* SnNiRbO4 (P2_1/m): DFT (r2SCAN) volume 15.2 Å³ per atom
* Ni2Cs6O7 (C2/m): DFT (r2SCAN) volume 23.4 Å³ per atom
* Pb15Mn2Se3 (R-3m): r2SCAN+rVV10 volume 28.0 Å³ per atom
* NaCl-type LaAs: BEEF-vdW volume 30.1 Å³ per atom; vs experimental value: volume = 29.09 Å³/atom (diffraction)
* Pd2LaSi2 (I4/mmm): DFT (r2SCAN) volume 18.3 Å³ per atom
* CrSn2NbO6 (R3): r2SCAN+rVV10 volume 15.4 Å³ per atom
* BeV7 (Pm-3): DFT-PBE volume 13.0 Å³ per atom
* In2PtEu (Cmcm): DFT (r2SCAN) volume 23.5 Å³ per atom
* MnSiB (Cmcm): DFT-PBE volume 9.6 Å³ per atom
* Pb3FeLa5 (P6_3/mcm): DFT (r2SCAN) volume 32.5 Å³ per atom
* PbLiKCl6 (P-31c): r2SCAN+rVV10 volume 27.9 Å³ per atom
* PtCs2As2 (Cmcm): DFT-PBE volume 34.3 Å³ per atom